DFT results

Ti4FeRh (space group P4/mmm), (110) surface, 6.4 Å film by HSE06 => calculated band gap 0.0 eV
triclinic K3ScH4F2 (space group P-1) by TASK => calculated band gap 4.6 eV
Ti2WRh (space group P4/mmm) by r2SCAN => calculated band gap 0.0 eV
Na3ScF6 (space group P21/c) by HISS => calculated band gap 10.4 eV
tetragonal YPt2Cu(100) (space group I4/mmm), 10.2 Å film by r2SCAN+SOC => calculated band gap 0.0 eV
tetragonal B2AsP (space group P-4m2) by r2SCAN => calculated band gap 1.3 eV
rhodium sesquioxide(II), (100) surface plane, 7.2 Å film by HSE06 => calculated band gap 2.0 eV; vs measured: bulk Rh2O3 (I, R-3c): band gap 1.4 eV
La5CoAu2 (space group Pbam) by OFR2 => calculated band gap 0.0 eV
monoclinic MgNi5As2 (space group C2/m) by PBEsol+DMFT => calculated band gap 0.0 eV
HfZrGa2 (space group I-4m2), (001) surface, 10.1 Å film by r2SCAN => calculated band gap 0.0 eV
monoclinic Ti2TaAl9(100) (space group C2/m), 6.8 Å film by HSE06 => calculated band gap 0.0 eV
Pb3S2I2, (110) film, about 12 Å thick (on the ordered crystal's own axes), with Sr for the outermost Pb by HSE06 => calculated band gap 2.4 eV
tetragonal RhCo(110) (space group P4/mmm), 9.2 Å film by HISS => calculated band gap 0.0 eV
Ti2Rh8Zn3InGa2 (space group I4/mmm) by r2SCAN => calculated band gap 0.0 eV
rhombohedral Hf2WTiC4(11-20) (space group R3m), 6.3 Å film by HSE06 => calculated band gap 0.0 eV
monoclinic Pt2AuAg8 (space group C2/m) by v2-sregTM => calculated band gap 0.0 eV
monoclinic Ti2Ta3Si4 (space group P2_1/c) by HSE06 => calculated band gap 0.0 eV
cubic BaSrZrTaO6 (space group F-43m) by LDA => calculated band gap 0.0 eV
pyrite-type PbO2 (space group Pa-3) by PBEsol+D3(BJ) => calculated band gap 0.0 eV; vs measured: PbO2 (β, P42/mnm): optical gap 1.7 eV
Ba5Ca (space group P-62m), (10-10) surface, 12.8 Å film by HSE06 => calculated band gap 0.0 eV
hexagonal La3ZnAl3Si2(10-10) (space group P-62m), 18.7 Å film by r2SCAN+SOC => calculated band gap 0.0 eV
Ru4Ir4Co, (100)-oriented film, about 8 Å thick (on the ordered crystal's own axes), with Rh for the outermost Ir by PBEsol => calculated band gap 0.0 eV
SrMgAg (space group P4/nmm) by HSE06 => calculated band gap 0.0 eV
monoclinic CaAg3Ga3(010) (space group P2_1/m), 6.5 Å film by HSE12s => calculated band gap 0.0 eV
monoclinic CoPd2(001) (space group C2/m), 5.9 Å film by HSE03 => calculated band gap 0.0 eV
monoclinic Ti2Mo3Si4 (space group P2_1/c) by mBEEF => calculated band gap 0.0 eV
orthorhombic Rb2AgVSe4(100) (space group Fddd), 5.9 Å film by HSE06 => calculated band gap 1.0 eV
tetragonal Ir3Co4Pt (space group P4mm) by PBEsol => calculated band gap 0.0 eV
Au4Ag5In, (100)-oriented film, about 7 Å thick (on the ordered crystal's own axes), with Li for the outermost Ag by HSE06 => calculated band gap 0.0 eV
trigonal Zr2O(11-20) (space group P-3m1), 8.2 Å film by MS-PBEl => calculated band gap 0.0 eV
Ca6SiGeO2 (space group Fm-3m) by HSE12s => calculated band gap 0.5 eV; vs measured: Ca6SiGeO2 (alloy, Pnma): band gap 0.84 eV (diffuse reflectance)
tetragonal Ta4Mo5 (space group I4/mmm) by HSE06 => calculated band gap 0.0 eV